Simulation summary

[GFN1-xTB (tight binding)] NbWS2Se2 in P3m1, -1.6% biaxial strain in the (0001) plane: D(E) averaged from about 0.2 eV below to about 0.2 eV above E_F = 0.751 states/eV per atom, energy relative to the unstrained structure = 4.547 meV/atom, ⟨σ_∥⟩ (tension positive) = -2.834 GPa
[PBE+D3(BJ)] SnSe, 2D sheet: ionization potential (IP) = 4.43 eV
[DFT-LDA] hexagonal Ba2Cs in P63/mmc, no. 194 (remark: doubtful): V/N = 67.5 A^3/atom
[DFT (PBE)] orthorhombic TaBiBa2O6 in Pmm2, no. 25, (001) plane strained biaxially by +4.5%: maximum first-shell bond length around bismuth = 2.502 angstrom, lattice strain Δd/d_0 of the (001) planes = -8.331 %
[DFT (PBE)] monoclinic Al2ZnP2I2 in C2, no. 5, (001) plane strained biaxially by -1%: V/N = 28.2 A^3/atom
[DFT (PBEsol)] monoclinic Ti6CN5 in C2/m, no. 12: D(E) averaged from about 0.4 eV below to about 0.4 eV above E_F = 0.388 states/eV per atom
[DFT (PBE)] orthorhombic Ni2FeMnP2 in Pmn21, no. 31, under uniaxial strain of +1% in the [100] direction: net magnetization = 0.53 μB per atom
[PW91] zeta-Fe2N-type W2C: D(E) averaged from about 0.4 eV below to about 0.4 eV above E_F = 0.496 states/eV per atom
[DFT-LDA] Hg2PBr in R3m, +3% biaxial strain in the (0001) plane: D(E) averaged from about 0.2 eV below to about 0.2 eV above E_F = 0.102 states/eV per atom, energy relative to the unstrained structure = 16.56 meV/atom, ⟨σ_∥⟩ (tension positive) = 3.051 GPa
[DFT (PBE)] BaAg2TiSe4 in I222, -1% biaxial strain in the (010) plane: V/N = 28.1 A^3/atom
[DFT (PBEsol)] BC8 Si, at p = 4.5 GPa: V/N = 17.3 A^3/atom [measured: Si (Ia-3) at ambient pressure: volume 18.26 Å³/atom (diffraction)]
[PBE+D3(BJ)] monoclinic InCuBr4 in P2/m, no. 10: V/N = 26.6 A^3/atom
[MACE-MPA-0 (machine-learned potential)] HfTi2SiO8 in C2/m (remark: without LO-TO splitting): top zone-centre optical mode = 801 1/cm
[HSE06@PBE] CaI2, sheet: ionization potential (IP) = 7.27 eV
[MACE-MPA-0 (machine-learned potential)] cubic ZrS2 in Fm-3m, no. 225 (remark: doubtful: it includes the strain energy of another functional's geometry): E_form = -1.28 eV atom⁻¹ [measured: ZrS2 (hexagonal, P-3m1): formation enthalpy -577.4 kJ/mol (298 K)]
[MACE-MPA-0 (machine-learned potential)] tetragonal ordered TiGa0.5Al0.5 in P4/mmm, no. 123: arithmetic mean of the Voigt and Reuss shear moduli = 71.10 GPa, isotropic Young's modulus in the Voigt–Reuss–Hill (VRH) scheme = 179.4 GPa, second-order elastic constant C11 = 220.7 GPa, second-order elastic constant C12 = 50.95 GPa, second-order elastic constant C13 = 101.6 GPa, second-order elastic constant C33 = 179.9 GPa